Calculated properties

When GaIn3P4 (Cm) is calculated with LDA (remark: doubtful: it includes the strain energy of another functional's geometry), the E_f is -0.2 eV/atom.
When Bi3Sn3Th2 (R-3m) (under uniaxial strain of -3% in the [0001] direction) is calculated with PBEsol, the uniaxial stress σ (positive in tension) is -3.030 GPa.
We ran LDA on TiHf2S6 (C2/m) and found that its calculated minimum direct energy gap is 0.490 eV.
We ran GFN1-xTB (tight binding) on SnGeSi8 (R3m) (-0.75% isotropic strain within the (0001) plane) and found that its average volume per atom is 23 Å^3/atom.
When a two-dimensional (2D) nanosheet of MoSe2 (in-plane uniaxial ε = +0.5%, ⊥ shortest lattice translation) is calculated with Stillinger-Weber (force field) (remark: without LO-TO splitting), the maximum zone-center phonon frequency (no LO-TO splitting) is 403 cm-1.
We ran LDA on SnSi4C5 (P3m1) (remark: doubtful: it includes the strain energy of another functional's geometry) and found that its E_f is 0.1 eV/atom.
We ran PBE on ZrAlC2 (P4/mmm) and found that its Debye characteristic temperature from elastic data is 651.8 K.
We ran LDA on SnSi3O8 (R3m) and found that its E_f is -2.6 eV/atom.
When Ge3Si3N8 (P-6) (+1% isotropic strain within the (0001) plane) is calculated with PBEsol, the average volume per atom is 12 Å^3/atom.
We ran PBEsol on In2ScGaO6 (P-6m2) and found that its conduction-band effective mass is 0.24 mₑ.
We ran PBE+D3(BJ) on SnZrSe4 (P2/m) and found that its frequency of the lowest Γ-point optical mode (negative values denote imaginary frequencies) is 34.04 cm-1.
We ran PBEsol on Zn6S5Te (P3m1) and found that its average volume per atom is 21 Å^3/atom.
We ran RPBE on MoWO4 (Cmmm) and found that its Fermi-level density of states is 0.304 states/eV per atom.
We ran LDA on WSi2O6 (C222) (remark: doubtful: the gap is so narrow that the bands may be inverted) and found that its conduction-band effective mass is 1.25 mₑ.
We ran SevenNet-0 (machine-learned potential) on Cu2AsBr (P3m1) (-3% uniaxial strain along [11-20]) and found that its average volume per atom is 21 Å^3/atom.
We ran LDA on NiTaSi (F-43m) and found that its mass density is 10.25 g/cm3, its mean distance to the closest neighbouring atom is 2.415 angstrom, its a-axis lattice constant is 5.578 angstrom and its average of the 4 shortest interatomic distances from the Ta site is 2.415 angstrom.
We ran PBE on Nb4Ni4Ge7 (I4/mmm) and found that its E_f is -0.4 eV/atom.
We ran PBE on 8H-SiC and found that its conduction-band effective mass is 0.38 mₑ. In experiments on SiC (phase not stated), the electron mass is 0.6 m_e (mean value).
We ran PBE on GaInTe2 (I222) (under uniaxial strain of +0.75% in the [100] direction) and found that its a-axis lattice constant is 7.038 angstrom, its b-axis length is 8.354 angstrom, its c is 8.444 angstrom, its mass density is 5.883 g/cm3, its mean distance to the closest neighbouring atom is 2.911 angstrom and its minimum first-shell coordination distance d_min of Ga is 2.692 angstrom.
We ran MACE-MPA-0 (machine-learned potential) on AlTaN2 (P-6) and found that its frequency of the lowest Γ-point optical mode (negative values denote imaginary frequencies) is -121.0 cm-1.
We ran PBEsol on VBeN2 (P6_3/mmc) and found that its average volume per atom is 7 Å^3/atom.
When In2Tl2IClBr2 (P4mm) (uniaxial [110] strain of -3.6%, laterally clamped) is calculated with HSE06@PBE, the calculated energy band gap is 1.9 eV.
When zinc-blende ZnS (F-43m) (+2.4% biaxial strain in the (001) plane, other dimensions held) is calculated with PBEsol, the static dielectric constant is 10. In experiments on unstrained ZnS (F-43m), the static permittivity is 8.9 (300 K, oscillator fit to infrared reflectivity).
We ran MACE-MPA-0 (machine-learned potential) on NiCoRuSi6 (Imm2) and found that its average volume per atom is 14 Å^3/atom.
We ran PBE0 on Zn5MgS6 (P3m1) and found that its calculated energy band gap is 4.0 eV.
We ran MACE-MPA-0 (machine-learned potential) on Sn2ZrCa3O9 (Cmmm) and found that its average volume per atom is 14 Å^3/atom.
We ran PET-MAD-S 1.6 (machine-learned potential) on LiAsF6 (R-3) and found that its average volume per atom is 13 Å^3/atom.
When AlGa2Fe9 (I4/mmm) is calculated with PBE, the near-Fermi-level density of states (DOS, window half-width ≈ 0.4 eV) is 0.913 states/eV per atom, the spin polarisation of the electronic states near the Fermi level is -39.20 % and the largest atomic spin magnetic moment is 2.418 μB.
We ran PBE on delta3-MoN and found that its average volume per atom is 10 Å^3/atom. As measured, it has a volume of 10.01 Å³/atom (diffraction).
When V3Na2S6Te (P-62m) is calculated with WC (remark: doubtful: the average over energy may be far from the value at the Fermi level itself, and can even change the other way), the near-Fermi-level density of states (DOS, window half-width ≈ 0.4 eV) is 0.423 states/eV per atom.
When In6P2NAs3 (P31m) is calculated with r2SCAN (remark: doubtful: it includes the strain energy of another functional's geometry), the E_f is -0.3 eV/atom.
We ran PBEsol on macedonite (TiPbO3) and found that its a-axis lattice constant is 3.875 angstrom, its c is 4.191 angstrom, its mass density is 7.997 g/cm3, its mean distance to the closest neighbouring atom is 1.999 angstrom and its shortest interatomic distance involving Pb is 2.509 angstrom. Experiment gives it a = 3.902, c = 4.143 Å (tetragonal perovskite) and a density of 7.82 g/cm³ (macedonite, tetragonal perovskite).